DFT results

Within HSE06, CrTi3MoN5 [I4mm] (remark: not the ground state) is found to have a total magnetic moment per atom of 0.28 μB/atom.
Within PBEsol, Pb2FeNbO6 [Pmm2] (ferromagnetic) is found to have a total magnetic moment per atom of 0.32 μB/atom.
TiWCo3Al3 [R-3m] was studied in LDA, where its total magnetic moment per atom equals 0.10 μB/atom.
MoCo2Al [Fm-3m] (+1.5% uniaxial strain along [001]) was studied in LDA, where its total magnetic moment per atom equals 0.42 μB/atom.
Within PBEsol, CoZnTe2 [R3m] (+3% uniaxial strain along [1-100], other dimensions held) is found to have a total magnetic moment per atom of 0.42 μB/atom.
FePd2Pt [Fmmm] (spins alternating (100) planes) was studied in r²SCAN, where its total magnetic moment per atom equals 0.00 μB/atom.
CdMgV4O8 [F-43m] was studied in LDA, where its total magnetic moment per atom equals 0.14 μB/atom.
Ni4In [P-6m2] (on the lattice of Cu4In) was studied in PBEsol, where its total magnetic moment per atom equals 0.41 μB/atom.
CuFePO4 [Pnma] was studied in r²SCAN, where its total magnetic moment per atom equals 0.57 μB/atom.
La3Fe2AlO9 [Cmmm] was studied in PBEsol, where its total magnetic moment per atom equals 0.40 μB/atom.
Within WC, CoPt [Pm-3m] is found to have a total magnetic moment per atom of 1.12 μB/atom. Measurements on CoPt (tetragonal, P4/mmm) find a saturation moment per atom of 1.18 μB (low temperature).
LaBiFe2O6 [R3] (+1.6% biaxial strain in the (0001) plane) was studied in HSE06, where its total magnetic moment per atom equals 1.00 μB/atom.
Within r²SCAN, FePtNi [P3m1] (under biaxial strain of -1% in the (0001) plane) is found to have a total magnetic moment per atom of 1.34 μB/atom.
V3Fe3Co2 [P-4m2] (under biaxial strain of +0.5% in the (001) plane) was studied in r²SCAN (remark: doubtful), where its total magnetic moment per atom equals 1.10 μB/atom.
MnMgC2O6 [R-3] was studied in PBE, where its total magnetic moment per atom equals 0.50 μB/atom.
Within r²SCAN, Ba3V2MoO9 [P1] is found to have a total magnetic moment per atom of 0.27 μB/atom.
Mn2SSe [C2/m] (+1.6% uniaxial strain along [001]) was studied in LDA, where its total magnetic moment per atom equals 0.00 μB/atom.
Hf2ZrVO8 [Cmmm] (under biaxial strain of -3.6% in the (001) plane, other dimensions fixed) was studied in PBEsol, where its total magnetic moment per atom equals 0.08 μB/atom.
Fe2Co2Ni [R3m] was studied in PBEsol, where its total magnetic moment per atom equals 1.74 μB/atom.
Ni3Fe [R-3m] (under biaxial strain of -1.5% in the (0001) plane) was studied in PBE, where its total magnetic moment per atom equals 1.05 μB/atom. Experimentally, unstrained Ni3Fe (Cu3Au type, Pm-3m) has a saturation moment per atom of 1.2 μB (0 K, ordered state).
Within r²SCAN, RuCo3 [P-6m2] is found to have a total magnetic moment per atom of 1.50 μB/atom.
HgBa2Ca2Mn3O8 [P4/mmm] was studied in PBEsol, where its total magnetic moment per atom equals 0.66 μB/atom.
Within r²SCAN, NiFe [R-3m] (under biaxial strain of +1.5% in the (0001) plane, other dimensions fixed) is found to have a total magnetic moment per atom of 1.76 μB/atom. Experiment gives unstrained NiFe (alloy, Fm-3m) a saturation moment per atom of 1.64 μB (magnetic induction).
Within LDA, RuPBr [P-6m2] (at 1 GPa) is found to have a total magnetic moment per atom of 0.31 μB/atom.
Within r²SCAN, Fe7Co [Cmmm] is found to have a total magnetic moment per atom of 2.52 μB/atom.
CoZnAsCl [Cm] was studied in PBE+D3(BJ) (remark: not the ground state), where its total magnetic moment per atom equals 0.00 μB/atom.
RhCo3 [P-6m2] was studied in PBEsol, where its total magnetic moment per atom equals 0.00 μB/atom.
Within PBE, rutile molybdenum dioxide [P4_2/mnm] (initial space group P21/c) is found to have a total magnetic moment per atom of 0.67 μB/atom.
Within PBE+U, SrNi2HfO6 [R-3c] is found to have a total magnetic moment per atom of 0.20 μB/atom.
Within PBE+D3(BJ), Mo3ReS4Se4 [P3m1] (external pressure of 2 GPa) is found to have a total magnetic moment per atom of 0.00 μB/atom.
Within WC, MnFe2Ni9 [P-3m1] (under biaxial strain of +0.75% in the (0001) plane) is found to have a total magnetic moment per atom of 1.19 μB/atom.
CoZnO2 [P3m1] (-3% biaxial strain in the (0001) plane) was studied in PBEsol (remark: not the ground state), where its total magnetic moment per atom equals 0.74 μB/atom.